DFT results

hexagonal lanthanum(III) oxide in #164, +0.75% uniaxial strain along [1-100] by PET-MAD-S 1.6+D3(BJ) (machine-learned potential) → cell volume per atom 16.1 Å^3/atom; vs experiment: unstrained La2O3 (Ia-3): volume 18.62 Å³/atom (diffraction)
AlB4N5 in #82, at 8 GPa by GGA-PBEsol → cell volume per atom 6.5 Å^3/atom
NbVRu2 in #123 by MACE-MPA-0 (machine-learned potential) → cell volume per atom 15.0 Å^3/atom
ZnHfBi in #129 by HISS → cell volume per atom 22.2 Å^3/atom
CaSrGe in F-43m by BLYP+D3 → cell volume per atom 33.1 Å^3/atom; vs experiment: CaSrGe (Pnma): volume 30.77 Å³/atom (diffraction)
NaCd2InSeS3 in Cm by GGA-PBEsol → cell volume per atom 26.3 Å^3/atom
Bi2S2BrI in #25 by rVV10 (remark: doubtful: it relaxed to a cell whose proportions differ from the given one's by over 8%) → cell volume per atom 33.2 Å^3/atom
Mo2Ru2CoIrSi6 in #42 by PET-OMat-S (machine-learned potential) → cell volume per atom 15.3 Å^3/atom
Pb2ScNbO6 (PSN) in #148 by GGA-PBEsol → cell volume per atom 13.2 Å^3/atom
KHClI in Pm by GGA-PBEsol (remark: doubtful) → cell volume per atom 35.9 Å^3/atom
RuPt in #51 by BEEF-vdW → cell volume per atom 14.9 Å^3/atom
Ti2S2SeTe in P3m1 by r2SCAN+rVV10 → cell volume per atom 22.1 Å^3/atom
Nb4MoWC2N4 in #8 by DFT-LDA → cell volume per atom 10.4 Å^3/atom
Lu2Zn2Al4SiGe in #38 by HISS → cell volume per atom 17.9 Å^3/atom
LiAlC2O6 in R-3 by r²SCAN → cell volume per atom 8.6 Å^3/atom
W4Nb3Mo in #8, -0.75% biaxial strain in the (001) plane by PET-MAD-S 1.6 (machine-learned potential) → cell volume per atom 16.5 Å^3/atom
VAg3Cu2 in #123 by r²SCAN (remark: not the ground state; doubtful) → cell volume per atom 14.6 Å^3/atom
Ag5Sn in #189, -1% biaxial strain in the (0001) plane by GGA-PBEsol → cell volume per atom 17.4 Å^3/atom
TiVMoCu in #216 by GGA-PBEsol → cell volume per atom 13.9 Å^3/atom
AcAg2BSe2S2 in #5 by HSE → cell volume per atom 21.6 Å^3/atom
Ir7Rh in Fm-3m by GGA-PBEsol → cell volume per atom 14.0 Å^3/atom
ZnGa2Se4 (zinc selenogallate) in #111 by GGA-PBEsol → cell volume per atom 23.5 Å^3/atom
BaCa4Mg in #123 by HSE (remark: doubtful: it relaxed to a cell whose proportions differ from the given one's by over 8%) → cell volume per atom 43.6 Å^3/atom
TiNbCr4 in #216 by GGA-PBEsol → cell volume per atom 13.2 Å^3/atom
In5GaAs6 in P31m by r²SCAN → cell volume per atom 27.5 Å^3/atom
Co2HfSi2 in #139, +3% biaxial strain in the (100) plane by r²SCAN → cell volume per atom 13.5 Å^3/atom
NaCa2PO in P4/mmm by r²SCAN → cell volume per atom 18.9 Å^3/atom
Ti2Mn2AlGa3 in #107 by r²SCAN (remark: doubtful) → cell volume per atom 14.8 Å^3/atom
ZrS3 (zirconium trisulphide) in #11, +1% uniaxial strain along [100] by DFT-LDA → cell volume per atom 19.7 Å^3/atom
HfRu2B2 in #139, at 12 GPa by HISS+SOC → cell volume per atom 11.4 Å^3/atom
PbCd4S3Se2 in #12 by r²SCAN → cell volume per atom 22.5 Å^3/atom
NbCo3S4 in P-43m by GGA-PBEsol (remark: not the ground state; doubtful: the run may have ended in a false, metastable or unconverged electronic or spin state) → cell volume per atom 17.9 Å^3/atom